1. Sc2InAlO6 [R3]: PBE0 calculated lowest direct band-gap energy E$_{dir}$ 5.989 eV
2. Cd3S2Se [P3m1], -2% biaxial strain in the (0001) plane: GW (G0W0@PBE) calculated lowest direct band-gap energy E$_{dir}$ 1.222 eV
3. PbSiP$_{2}$ [R3m, No. 160], on the lattice of PbSiAs2: PBE+D3(BJ) calculated lowest direct band-gap energy E$_{dir}$ 0.567 eV
4. zinc-blende GaP [F-43m]: LAK calculated lowest direct band-gap energy E$_{dir}$ 2.587 eV; vs observed: smallest direct gap 2.9 eV (300 K)
5. wurtzite indium phosphide, +1.5% uniaxial strain along [0001]: DFT (PBEsol) calculated lowest direct band-gap energy E$_{dir}$ 0.544 eV; vs observed: InP (P63mc): band gap 1.42 eV (nanostructure, 300 K, photoluminescence)
6. zinc-blende cadmium sulphide, +3% biaxial strain in the (111) plane, other dimensions held: DFT-LDA calculated lowest direct band-gap energy E$_{dir}$ 0.558 eV; vs observed: unstrained CdS (sphalerite, F-43m): band gap 2.4 eV
7. In3GaTe2S2 [P3m1], -0.75% biaxial strain in the (0001) plane: PBE0@PBE calculated lowest direct band-gap energy E$_{dir}$ 1.798 eV
8. Mo$_{2}$S$_{2}$SeTe [P3m1, No. 156]: HSE06 hybrid DFT calculated lowest direct band-gap energy E$_{dir}$ 1.584 eV